Computed values

Calculations on MgBe2N2 in P-3m1 with DFT-HSE06 yield a calculated electronic band gap of 5.41 eV.
With DFT-r2SCAN, we obtain for Zr3Si3TeSe2 in Cmm2 a calculated electronic band gap of 0.00 eV.
Calculations on Lu3AlO6 in Cmc21 with DFT-HSE06 yield a calculated electronic band gap of 5.79 eV.
With DFT-HSE06, we obtain for Mg7MnScGa8Al7O32 in P1 a calculated electronic band gap of 3.00 eV.
With DFT-HSE06, we obtain for ScInSe2 in R-3m a calculated electronic band gap of 0.00 eV.
Calculations on CsNaSn2O3 in R32 with DFT-r2SCAN yield a calculated electronic band gap of 1.96 eV.
Calculations on delta-Gd2Si2O7 in Pnma with r²SCAN+rVV10 yield a calculated electronic band gap of 5.04 eV.
With DFT-r2SCAN, we obtain for AgW4N6 in Pmm2 a calculated electronic band gap of 0.00 eV.
With r²SCAN+U, we obtain for Ba2NiIrO6 in P-6m2 a calculated electronic band gap of 0.00 eV.
Calculations on Cs4Ta3VN8 in P-4 with DFT-HSE06 yield a calculated electronic band gap of 2.40 eV.
With DFT-r2SCAN, we obtain for LaTa2VO9 in P21 a calculated electronic band gap of 2.55 eV.
With DFT-HSE06, we obtain for ilmenite CdSnO3 in R-3 a calculated electronic band gap of 2.79 eV. Measurements on it find a band gap of 3.07 eV (ilmenite).
With DFT-r2SCAN, we obtain for Co3Sb in Cmcm a calculated electronic band gap of 0.00 eV.
Calculations on Sr4ScAlO6Cl2 in Pmma with DFT-HSE06 yield a calculated electronic band gap of 5.46 eV.
With DFT-HSE06, we obtain for Ag24(AsO4)7(PO4) in P-4 a calculated electronic band gap of 1.47 eV.
With DFT-HSE06, we obtain for MgNiSiO4 in Imma a calculated electronic band gap of 5.09 eV.
Calculations on ordered Mg0.8Cd0.2O in C2/m with DFT-HSE06 yield a calculated electronic band gap of 4.43 eV.
With r²SCAN+rVV10, we obtain for SrHfSiO5 in C2/c a calculated electronic band gap of 5.34 eV.
Calculations on NbRh4Ga3 in P4/mmm with DFT-r2SCAN yield a calculated electronic band gap of 0.00 eV.
With DFT-HSE06, we obtain for Li3In3SiTe4Se4 in P-4 a calculated electronic band gap of 2.78 eV.
Calculations on K5Cu3Hf4O12 in P-62m with HSEsol yield a calculated electronic band gap of 3.61 eV.
With DFT-HSE06, we obtain for Ca2As2O7 in Pnma a calculated electronic band gap of 5.66 eV.
Calculations on SrO2 in C2/c with DFT-HSE06 yield a calculated electronic band gap of 5.10 eV.
Calculations on Zn3BN3 in P63/mmc with DD-r²SCANH with spin-orbit coupling yield a calculated electronic band gap of 1.85 eV.
Calculations on ordered RuSe0.25S1.75 in R3 (start: r²SCAN) with GW (G0W0@r²SCAN) yield a calculated electronic band gap of 1.00 eV.
With DFT-HSE06, we obtain for Ge2Si17 in Imma a calculated electronic band gap of 0.86 eV.
Calculations on Ba4Ce2BiNbO12 in R-3 with DFT-HSE06 yield a calculated electronic band gap of 2.62 eV.
With DFT-r2SCAN, we obtain for Sr3La2Co4FeO15 in R3m a calculated electronic band gap of 0.00 eV.
Calculations on KInGe4Se6S4 in C2221 with DFT-HSE06 yield a calculated electronic band gap of 2.74 eV.
With DFT-HSE06, we obtain for LiMgCd3InO6 in C2 a calculated electronic band gap of 2.31 eV.
With DFT-HSE06, we obtain for BiTcO5 in P-1 a calculated electronic band gap of 2.69 eV.
With DFT-r2SCAN, we obtain for WMoS4 in Pmn21 a calculated electronic band gap of 1.21 eV. As measured, WMoS4 (alloy, P63/mmc) has a band gap of 1.4 eV (photoluminescence at ambient conditions).